formula & space group & case & method & remark & result & observed \\
\hline
chalcopyrite CuInSe$_2$ & I$\bar{4}$2d & - & r²SCAN & - & volume 24.6 Å³/atom & volume 24.30 Å³/atom (293 K, diffraction) \\
orthorhombic WRuO$_4$ & Cmmm & - & r²SCAN & - & volume 10.9 Å³/atom & - \\
orthorhombic HfTiGe$_2$ & Amm2 & (001) biaxial strain, ε = +1% & GGA-PBE & - & volume 17.8 Å³/atom & - \\
monoclinic Sc$_2$BiFeO$_6$ & Cm & +2% biaxial strain in (001), no Poisson relaxation & PBE+U & - & net magnetic moment 0.50 μB/atom & - \\
α-quartz SiO$_2$ & P3$_2$21 & - & GGA-PBE & - & density 2.486 g/cm³; mean distance to the nearest neighbour 1.625 Å; lattice constant a 5.023 Å; lattice constant c 5.511 Å; shortest distance from Si to another atom 1.625 Å & density 2.649 g/cm³ (quartz, 298 K), a = 4.914, c = 5.405 Å (α-quartz) \\
tetragonal ZrTiS$_4$ & P$\bar{4}$m2 & - & r²SCAN & - & volume 19.6 Å³/atom & - \\
trigonal InGaP$_2$ & P3m1 & - & GGA-PBEsol & doubtful: it includes the strain energy of another functional's geometry & formation energy -0.26 eV/atom & - \\
tetragonal Hf$_5$SiN$_8$ & I$\bar{4}$ & pressurized to 2 GPa & HSE06@PBE & - & computed smallest direct gap 2.725 eV & - \\
bcc Mo & - & - & GGA-PBEsol & - & elastic constant C44 105.7 GPa; Poisson's ratio (Hill average) 0.306; longitudinal speed of sound in a polycrystal 6.557 km/s; transverse speed of sound in a polycrystal 3.466 km/s; elastic Debye temperature 463.9 K & C44 110 GPa (bcc, single crystal, 298 K), Poisson's ratio 0.32, longitudinal speed of sound 6.286 km/s (sample density 10.09 g/cm3), transverse speed of sound 3.347 km/s (direct shear wave propagation), Debye temperature 460 K (calorimetric, natural isotopic composition) \\
orthorhombic Cs$_2$CoSiO$_4$ & Cmc2$_1$ & moments aligned ferromagnetically & HSE & - & computed band gap 4.43 eV & - \\
rhombohedral ScGeSbTe$_4$ & R3m & - & rVV10 & - & volume 31.4 Å³/atom & - \\
hexagonal ZrSiO$_4$ & P6$_3$mc & +3% biaxial strain in (0001), no Poisson relaxation & GGA-PBEsol & - & energy relative to the unstrained cell 29.12 meV/atom; mean in-plane stress, positive in tension 6.331 GPa & - \\
tetragonal La$_2$NiZnSb$_4$ & P$\bar{4}$m2 & (110) biaxial strain, ε = -0.8% & GGA-PBE & - & density of states within about 0.2 eV of the Fermi level 0.360 states/eV per atom; energy relative to the unstrained cell 1.074 meV/atom; mean in-plane stress, positive in tension -0.875 GPa & - \\
tetragonal CsCdSb & P4/nmm & - & r2SCAN+D4 & - & density of states within about 0.2 eV of the Fermi level 0.076 states/eV per atom; shear modulus (Hill average) 9.84 GPa; Young's modulus (Hill average) 25.48 GPa; elastic constant C11 41.90 GPa; elastic constant C12 10.09 GPa; elastic constant C13 13.42 GPa & - \\
orthorhombic Co$_3$Cu$_2$ & Immm & - & LDA & - & lattice constant a 2.435 Å; lattice constant b 3.513 Å; lattice constant c 12.12 Å; density 9.738 g/cm³; mean distance to the nearest neighbour 2.412 Å; shortest distance from Cu to its first shell of neighbours 2.407 Å & - \\
fcc Au & - & - & GGA-PBE & - & density 18.24 g/cm³; mean distance to the nearest neighbour 2.938 Å; lattice constant a 4.155 Å; mean distance from the Au site to its 12 nearest neighbours 2.938 Å & density 19.3 g/cm³ (pure), a = 4.078 Å (fcc) \\